* γ′-trinickel aluminide, (001) in-plane biaxial strain of +2%, no out-of-plane cell relaxation: OFR2 density of electronic states g(E) within roughly 0.2 eV on either side of the Fermi level 0.732 states/eV per atom, average electron speed at the Fermi level 2.660 10⁵ m/s, spin polarisation near the Fermi level -58.07 %, largest on-site spin moment 0.299 μB [observed: unstrained Ni3Al (cubic Cu3Au type (L1_2), Pm-3m): ordered moment = 0.075 μB (for Ni, magnetisation)]
* Al$_6$FeZn$_2$ in P$\bar{6}$2m, no. 189, +0.5% biaxial strain parallel to (0001): PET-OMat-S (machine-learned potential) V/N 15 Å3/atom